Calculated properties

With GGA-PBEsol, we obtain for Zr2TaMn3 (space group P4/mmm) (-0.8% uniaxial strain along [001]) a cell volume per atom of 14.9 Å³/atom.
Calculations on AgCuAu3Sn3 (space group P3m1) (+1.5% biaxial strain in the (10-10) plane) with GGA-PBEsol yield a cell volume per atom of 20.8 Å³/atom.
Calculations on Ta6FeBi2 (space group P-62m) with r²SCAN yield a cell volume per atom of 18.7 Å³/atom.
Calculations on rock-salt InN (space group Fm-3m) (at 1 GPa) with MACE-MPA-0 (machine-learned potential) yield a cell volume per atom of 12.9 Å³/atom. Experiment gives InN (P63mc) at ambient pressure a volume of 15.39 Å³/atom (diffraction).
With PET-OMat-S (machine-learned potential), we obtain for TiMoGe (space group Pnma) (+1% [010] uniaxial strain) a cell volume per atom of 16.0 Å³/atom.
Calculations on ordered GaP₀.₅Sb₀.₅ (space group P3m1) (P3m1 ordering, 12% unlike pairs) with GGA-PBEsol yield a cell volume per atom of 24.2 Å³/atom.
Calculations on Al₃BAs₃Sb (space group Amm2) with r²SCAN yield a cell volume per atom of 21.9 Å³/atom.
Calculations on ScSeF (space group P6₃mc) with r²SCAN yield a cell volume per atom of 17.8 Å³/atom.
With r2SCAN+D3(BJ), we obtain for sulfur (S) (space group P2₁/c) (-3.6% [001] uniaxial strain) a cell volume per atom of 24.7 Å³/atom. Measurements on unstrained S (Fddd) find a volume of 25.32 Å³/atom (diffraction).
Calculations on YLuCl₂Br₄ (space group C2) with r2SCAN+D3(BJ) yield a cell volume per atom of 32.8 Å³/atom.
With GGA-PBEsol, we obtain for NbCu₂Al (space group P6₃/mmc) a cell volume per atom of 14.0 Å³/atom.
Calculations on platinum disulfide (PtS₂) (space group R3̄m) (external pressure of 2 GPa) with vdW-DF2 yield a cell volume per atom of 22.4 Å³/atom. In experiments on PtS2 (P-3m1) at ambient pressure, the volume is 18.26 Å³/atom (diffraction).
Calculations on HgZn₃S₂Se₂ (space group R3m) (+2% (0001) biaxial strain) with HSE yield a cell volume per atom of 23.5 Å³/atom.
With SevenNet-0 (machine-learned potential), we obtain for Ta₃Ni (space group Pm3̄n) a cell volume per atom of 16.5 Å³/atom.
With GGA-PBEsol, we obtain for NiZrGeAs (space group P4/nmm) (external pressure of 8 GPa) a cell volume per atom of 14.9 Å³/atom.
Calculations on In₂Cu₂Sn₃ (space group I4/mmm) with r²SCAN yield a cell volume per atom of 21.7 Å³/atom.
With EAM (force field), we obtain for CoPd₃Ni₄ (space group P4/mmm) a cell volume per atom of 12.6 Å³/atom.
With r2SCAN+D3(BJ), we obtain for arsenic monoxide (AsO) (space group Cmc2₁) (external pressure of 4.5 GPa) a cell volume per atom of 13.4 Å³/atom.
With MACE-MPA-0 (machine-learned potential), we obtain for Cu₆CoNi (space group P6̄m2) a cell volume per atom of 11.7 Å³/atom.
Calculations on Pb₃SnS₄ (space group Cmmm) with LDA yield a cell volume per atom of 24.1 Å³/atom.
Calculations on MgAgInSe₂S (space group P1) (P1 ordering, 56% unlike pairs) with r²SCAN yield a cell volume per atom of 26.2 Å³/atom.
Calculations on HfOI₂ (space group R3m) with rev-vdW-DF2 yield a cell volume per atom of 23.7 Å³/atom.
With N12, we obtain for AgHgAl₂O₄ (space group P6̄m2) a cell volume per atom of 11.4 Å³/atom.
With GGA-PBEsol, we obtain for Ti₂PtCuAl₂ (space group P6̄m2) (-0.8% [11̄00] uniaxial strain) a cell volume per atom of 14.7 Å³/atom.